3R-tungsten disulfide in R3m, no. 160, -0.8% uniaxial deformation along [1-100] by DD-RSH-CAM -> computed band gap 1.75 eV; vs experimental value: unstrained WS2 (3R, R3m): optical gap 2.07 eV
Hf2Zr3Cu in P4/mmm, no. 123 by HSE12s+SOC -> computed band gap 0.00 eV
ordered Mg0.4Cd0.6S0.8Se0.2 in Imm2, no. 44, using the Mg2Zn3S4Se cell parameters by HSE06 -> computed band gap 3.16 eV
B2 PdAl in Pm-3m by optB88-vdW -> computed band gap 0.00 eV
strontium aluminate in Pnma, no. 62, under 10 GPa pressure by r²SCAN+rVV10 -> computed band gap 5.21 eV; vs experimental value: SrAl2O4 (P21) at ambient pressure: band gap 6.5 eV
La2CrMoO8 in C2, no. 5, +2% uniaxial deformation along [001] by PBEsol0 -> computed band gap 2.63 eV
LaRu2SiAs in I4mm, no. 107 by optB88-vdW -> computed band gap 0.00 eV
La3Zn2Ga in Cmmm, no. 65 by HSE06 -> computed band gap 0.00 eV